Computed values

When Ir (Fm-3m) is measured, the volume is 14.15 Å³/atom (diffraction). hcp Ir (P6₃/mmc) was studied in vdW-DF3-opt1, where its volume equals 14 A^3/atom.

GaZn₂Y₃ (P4/mmm) was studied in PET-OMat-S (machine-learned potential), where its volume equals 23 A^3/atom.

InHfSe₂ (R3̄m) was studied in DFT-PBEsol, where its volume equals 26 A^3/atom.

CaLa2SnN (P4/mmm) was studied in HSE12s, where its volume equals 26 A^3/atom.

GaIrS (Pmn2₁) was studied in AM05, where its volume equals 16 A^3/atom.

When CuPd (Pm-3m) is measured, the volume is 13.34 Å³/atom (diffraction). Within r2SCAN+SOC, β-CuPd is found to have a volume of 13 A^3/atom.

LiTa₂ (P2₁/m) (at 10 gigapascals) was studied in hybrid DFT (HSE06), where its volume equals 16 A^3/atom.

CoV₅ (P4/mmm) was studied in hybrid DFT (HSE06), where its volume equals 12 A^3/atom.